{"compound": "CdGaSbSe", "space_group": "R3m", "method": "r²SCAN+rVV10", "average volume per atom [Å³ per atom]": 28.4}
{"compound": "thorium nickel silicide Th₃Ni₄Si₄", "space_group": "Immm", "method": "DFT (r2SCAN)", "average volume per atom [Å³ per atom]": 17.7}
{"compound": "Mg2Al2Po5", "space_group": "P-3m1", "method": "r²SCAN+rVV10", "average volume per atom [Å³ per atom]": 32.6}
{"compound": "Ho3PdGe3", "space_group": "C2/m", "method": "DFT (r2SCAN)", "average volume per atom [Å³ per atom]": 20.9}
{"compound": "V2RuGe", "space_group": "Ama2", "method": "DFT (r2SCAN)", "average volume per atom [Å³ per atom]": 13.3}
{"compound": "silver bismuth selenide Ag₃BiSe₃", "space_group": "R3c", "method": "r²SCAN+rVV10", "average volume per atom [Å³ per atom]": 24.1}
{"compound": "rubidium tin bromide RbSnBr₃", "space_group": "Pnma", "method": "r²SCAN+rVV10", "average volume per atom [Å³ per atom]": 33.4}
{"compound": "SrAu3Al3", "space_group": "Pmmn", "method": "DFT (r2SCAN)", "average volume per atom [Å³ per atom]": 19.7}
{"compound": "LiNi₄Al₃ intermetallic", "space_group": "P4/mmm", "method": "DFT (r2SCAN)", "average volume per atom [Å³ per atom]": 11.5}
{"compound": "Ba₈Sr₂Au₃RhO₁₆", "space_group": "Pmm2", "method": "DFT (r2SCAN)", "average volume per atom [Å³ per atom]": 17.1}
{"compound": "chalcopyrite CuGaTe₂", "method": "r²SCAN+rVV10", "average volume per atom [Å³ per atom]": 27.0}
{"compound": "Sc5Bi4As", "space_group": "I4/mmm", "method": "r²SCAN+rVV10", "average volume per atom [Å³ per atom]": 25.5}
{"compound": "rubidium indium antimonide RbInSb", "space_group": "P3̄m1", "method": "r²SCAN+rVV10", "average volume per atom [Å³ per atom]": 44.8}
{"compound": "Hf2FeSi2", "space_group": "C2/m", "method": "DFT (r2SCAN)", "average volume per atom [Å³ per atom]": 15.7}
{"compound": "Ti₄NiAg intermetallic", "space_group": "P4/mmm", "method": "DFT (PBEsol)", "average volume per atom [Å³ per atom]": 15.4}
{"compound": "barium zinc arsenide Ba₂ZnAs₂", "space_group": "Ibam", "method": "DFT (PBEsol)", "average volume per atom [Å³ per atom]": 29.6, "expt.": "volume = 30.14 Å³/atom (200 K, diffraction)"}
{"compound": "BaSn₂ intermetallic", "space_group": "P3̄m1", "method": "rev-vdW-DF2", "average volume per atom [Å³ per atom]": 35.4, "expt.": "volume = 34.65 Å³/atom (293 K, diffraction)"}
{"compound": "Ti3Nb2Mo", "space_group": "P21/m", "method": "DFT (r2SCAN)", "average volume per atom [Å³ per atom]": 17.0}
{"compound": "molybdenum oxide MoO₂", "space_group": "Pnma", "method": "r²SCAN+U", "average volume per atom [Å³ per atom]": 11.9, "expt.": "MoO2 (P21/c): volume = 10.96 Å³/atom (diffraction)"}
{"compound": "Li₃Cd₂SbO₆", "space_group": "C2/m", "method": "DFT (r2SCAN)", "average volume per atom [Å³ per atom]": 11.2}
{"compound": "calcium zinc arsenide Ca₂Zn₂As₃", "space_group": "C2/m", "method": "DFT (r2SCAN)", "average volume per atom [Å³ per atom]": 21.7}
{"compound": "NaInSn₂ intermetallic", "space_group": "P2₁2₁2₁", "method": "r²SCAN+rVV10", "average volume per atom [Å³ per atom]": 29.5}
{"compound": "cesium sodium samarium fluoride Cs₂NaSmF₆", "space_group": "Fm3̄m", "method": "DFT (r2SCAN)", "average volume per atom [Å³ per atom]": 19.0}
{"compound": "magnesium zinc sulfide MgZn₂S₃", "space_group": "Fdd2", "method": "r²SCAN+rVV10", "average volume per atom [Å³ per atom]": 20.4}
{"compound": "dolomite-type SrSn(BO₃)₂", "method": "DFT (r2SCAN)", "average volume per atom [Å³ per atom]": 11.9, "expt.": "volume = 11.82 Å³/atom (diffraction)"}
{"compound": "MgHg2Se3", "space_group": "Imm2", "method": "r²SCAN+rVV10", "average volume per atom [Å³ per atom]": 27.9}
{"compound": "MgAl₈ intermetallic", "space_group": "I4/mmm", "method": "r²SCAN+rVV10", "average volume per atom [Å³ per atom]": 16.5}
{"compound": "ScZr₂Bi intermetallic", "space_group": "I4̄", "method": "r²SCAN+rVV10", "average volume per atom [Å³ per atom]": 24.1}
{"compound": "sodium praseodymium titanium oxide NaPrTiO₄", "space_group": "P4/nmm", "method": "DFT (r2SCAN)", "average volume per atom [Å³ per atom]": 13.0}
{"compound": "Ag2BeSiTe4", "space_group": "I-42m", "method": "r²SCAN+rVV10", "average volume per atom [Å³ per atom]": 27.8}
{"compound": "Be₈PbGe₇As₄P₁₂", "space_group": "P1", "method": "r²SCANh", "average volume per atom [Å³ per atom]": 18.3}
{"compound": "sodium cadmium vanadium oxide NaCdVO₄", "space_group": "Cmcm", "method": "DFT (r2SCAN)", "average volume per atom [Å³ per atom]": 13.4, "expt.": "volume = 13.19 Å³/atom (diffraction)"}